[DFT (LDA)] Si₈C₇Ge [P3m1]: electronic DOS in a window of about ±0.4 eV centered on the Fermi energy = 0.111 states/eV per atom
[hybrid DFT (HSE06)] Ba₂ZnN₂ (barium zinc nitride) [I4/mmm]: computed energy band gap = 1.2 eV
[DFT-PBE] ordered PbHf₀.₅Ti₀.₅O₃ [P4/mmm]: harmonic mean of the directional hole effective masses = 0.434 mₑ
[PET-MAD-S 1.6 (machine-learned potential)] 2H delafossite CuInO₂: V/N = 14 Å³ per atom [measured: CuInO2 (R-3m): volume = 13.60 Å³/atom (diffraction)]
[DFT-PBEsol] ScPb₂NbO₆ (scandium lead niobium oxide) [Amm2], -4.5% biaxial strain in (100), no Poisson relaxation (remark: doubtful): average electron effective mass = 1.03 mₑ
[WC] InN (indium nitride): bulk modulus K = 122 GPa [measured: bulk modulus = 144 GPa (wurtzite, X-ray diffraction)]
[DFT-PBEsol] ordered K₀.₅Na₀.₅AlTe₂ [I422]: static ε_r = 16
[MACE-MPA-0 (machine-learned potential)] LiHgB₂C₂ [P3̄m1] (remark: doubtful: it relaxed to a cell whose proportions differ from the given one's by over 8%): ΔH_f = 0.0 eV per atom
[DFT-PBEsol] Cu₂ZnHfS₄ (copper zinc hafnium sulfide) [I4̄], -1% [110] uniaxial strain: average electron effective mass = 0.56 mₑ
[DFT-PBE] Hf₆AlC₇ (hafnium aluminum carbide) [R3̄m] (remark: doubtful): electronic DOS in a window of about ±0.4 eV centered on the Fermi energy = 0.291 states/eV per atom
[DFT (LDA)] AuGaS₃ (gold gallium sulfide) [Cc] (remark: doubtful: it includes the strain energy of another functional's geometry): ΔH_f = -0.3 eV per atom
[PET-OMAD-S (machine-learned potential)] AlB₃N₂P₂ [Cm] (remark: doubtful: it includes the strain energy of another functional's geometry): ΔH_f = -0.4 eV per atom